CeSi2 (I41/amd): theory against experiment

Band gap
- calculated, PBEsol+SOC: 0.00 eV
- calculated, DFT (PBEsol): 0.00 eV
- calculated, r2SCAN+SOC: 0.00 eV
- calculated, PBEsol+U: 0.00 eV
- calculated, BEEF-vdW: 0.00 eV
- calculated, MS-B86bl: 0.00 eV
- calculated, DFT (PBE): 0.00 eV
- calculated, DFT (r2SCAN): 0.00 eV
- calculated, DFT (LDA): 0.00 eV
- calculated, v2-sregTM: 0.00 eV
- calculated, HISS: 0.00 eV
- calculated, N12-SX: 0.00 eV
- calculated, optB86b-vdW: 0.00 eV
- calculated, hybrid DFT (HSE06): 0.00 eV
- measured: 0 eV (a metal, no gap)

Formation energy
- calculated, BEEF-vdW: -0.636 eV/atom
- calculated, DFT (r2SCAN): -0.676 eV/atom
- calculated, DFT (PBE): -0.654 eV/atom
- measured: -50 kcal/mol, or -0.723 eV/atom (formation enthalpy, 298 K)

Lattice constant a
- calculated, DFT (PBEsol): 4.046 Å
- calculated, DFT (r2SCAN): 4.098 Å
- measured: 4.156 Å (ThSi2 type, X-ray diffraction)

Lattice constant c
- calculated, DFT (PBEsol): 14.06 Å
- calculated, DFT (r2SCAN): 14.05 Å
- measured: 13.9 Å (ThSi2 type, X-ray diffraction)
- measured: 13.949 Å (Cc (ThSi2 type))

Density
- calculated, DFT (r2SCAN): 5.34 g/cm³
- calculated, DFT (PBE): 5.47 g/cm³
- calculated, DFT (PBEsol): 5.661 g/cm³
- calculated, BEEF-vdW: 5.44 g/cm³
- measured: 5.41 g/cm³
- measured: 5.31 g/cm³ (body-centred tetragonal)
- measured: 5.45 g/cm³ (X-ray density)
- measured: 5.4 g/cm³ (X-ray)